Simulation summary

[SevenNet-0 (machine-learned potential)] SnZrSe4 in I-4, biaxial ε∥ = +4.5%, (110) plane: volume = 35.1 Å³ per atom
[r2SCAN] cubic perovskite SnMgO3: volume = 12.6 Å³ per atom
[CHGNet 0.3.0 (machine-learned potential)] PbB2GeO6 in R-3, biaxial ε∥ = -1.5%, (0001) plane: volume = 11.4 Å³ per atom
[PBEsol] SnSi11 in C222, biaxial ε∥ = +0.8%, (001) plane (remark: doubtful): energy relative to the unstrained cell = 1.523 meV/atom
[r²SCAN+rVV10] ordered WS0.5Se1.5 in P3m1: energy relative to the Pmn21 order = 3.905 meV/atom
[GFN1-xTB (tight binding)] γ-CuBr in F-43m: shear modulus (Hill average) = 11.70 GPa, Young's modulus (Hill average) = 32.61 GPa, elastic constant C11 = 60.07 GPa, elastic constant C12 = 46.52 GPa, elastic constant C44 = 16.87 GPa [experiment: C11 = 43.5 GPa, C12 = 34.9 GPa, C44 = 14.7 GPa]
[PBEsol] GaPO4 in I-4: static dielectric constant = 4.7 [experiment: GaPO4 (alpha-quartz type, P3121): static permittivity = 6.1 (single crystal, in the basal plane, 298 K, unclamped, at 1 kHz)]
[PET-MAD-S 1.6 (machine-learned potential)] PtIrTi2Si4 in Pm, +1% [010] uniaxial strain: energy relative to the unstrained cell = 0.559 meV/atom, uniaxial stress, positive in tension = 1.250 GPa
[PBE] YGaInN3 in P3m1 (remark: doubtful): hole mass (harmonic mean over directions) = 0.663 m_e
[LDA] HgPbAsBi in R3m: calculated band gap = 0.00 eV
[MS2] InSe in P63/mmc, using the InTe cell parameters (remark: doubtful): mean Fermi velocity = 4.965 10⁵ m/s
[HSE06@PBE] AlGaPAs in P3m1: calculated smallest direct gap = 1.977 eV
[LDA] Hf3PbBa2O9 in P4/mmm (remark: doubtful: it includes the strain energy of another functional's geometry): formation energy = -3.45 eV per atom
[r2SCAN] CsCl-type AuMg: formation energy = -0.62 eV per atom
[r2SCAN] h-BN in P63/mmc, initialized in the P63/mmc phase (remark: doubtful: it includes the strain energy of another functional's geometry): formation energy = -1.37 eV per atom [experiment: formation enthalpy = -60.2 kcal/mol, or -1.31 eV/atom (hexagonal, 298 K, fluorine combustion calorimetry)]
[MACE-MPA-0 (machine-learned potential)] tetragonal SrC2 in I4/mmm: lowest optical phonon at the zone centre (negative if imaginary) = 198.5 cm⁻¹
[GFN1-xTB (tight binding)] PbSe, free-standing 2D crystal (remark: without LO-TO splitting): highest zone-center phonon frequency = 200 cm⁻¹
[r2SCAN] Mg3SeTe2 in Imm2, biaxial ε∥ = +0.75%, (010) plane: longest distance from Te to its first shell of neighbours = 2.800 Å, strain normal to the (010) plane = -0.641 %
[r2SCAN] Mg2GaVP4 in I-4, +1% biaxial strain in the (100) plane: lattice constant c = 10.85 Å, density = 2.741 g/cm³, mean distance to the nearest neighbour = 2.352 Å, shortest distance from Mg to its first shell of neighbours = 2.562 Å, longest distance from Mg to its first shell of neighbours = 2.572 Å, strain normal to the (100) plane = -1.263 %
[optB86b-vdW] HfSi2CGe2 in Imm2: density of states within about 0.2 eV of the Fermi level = 0.358 states/eV per atom
[PBE] 2H-Ag, +1% [0001] uniaxial strain, lateral dimensions fixed (remark: without LO-TO splitting): highest zone-center phonon frequency = 151 cm⁻¹
[PBEsol] C15 Pt2Na in Fd-3m (remark: doubtful): density of states within about 0.2 eV of the Fermi level = 0.387 states/eV per atom
[PBE0@PBE] HgCd2MgTe4 in Cm: calculated band gap = 1.93 eV
[PBE] Ti6HfC7 in R-3m, biaxial ε∥ = -4.5%, (0001) plane: strain normal to the (0001) plane = 2.631 %
[r2SCAN] Al4GaPAs4 in R3m, biaxial ε∥ = +1%, (0001) plane: lowest optical phonon at the zone centre (negative if imaginary) = 53.44 cm⁻¹, mean electronic relative permittivity = 8.646, long-wavelength refractive index (mean over directions) = 2.940
[PBE] Ni4Pt in R-3m, biaxial ε∥ = -1%, (0001) plane: density of states within about 0.2 eV of the Fermi level = 1.648 states/eV per atom, spin polarisation near the Fermi level = -77.91 %, largest spin moment on one atom = 0.721 μB, mean in-plane stress, positive in tension = -4.372 GPa
[PBEsol] InBSb2 in P3m1: volume = 25.3 Å³ per atom
[PBEsol] 4H-SiC, +4.5% biaxial strain parallel to (0001), zero out-of-plane strain (remark: without LO-TO splitting): highest zone-center phonon frequency = 856 cm⁻¹ [experiment: unstrained SiC (3C (zinc blende), F-43m): highest zone-centre phonon = 797.5 cm⁻¹ (292 K, FTIR reflectance)]
[PBE] GaInSc2O6 in R3, biaxial ε∥ = -2.25%, (0001) plane: calculated smallest direct gap = 4.086 eV
[LDA] AgNiAl2 in P-6m2: volume = 13.7 Å³ per atom
[PBE+D3(BJ)] ordered Hf0.5Zr0.5Cl3 in P312, at a pressure of 4.5 GPa: volume = 21.0 Å³ per atom
[r²SCAN+rVV10] MoRuN2 in R-3m, at a pressure of 4 GPa: density of states within about 0.2 eV of the Fermi level = 0.710 states/eV per atom, mean Fermi velocity = 4.512 10⁵ m/s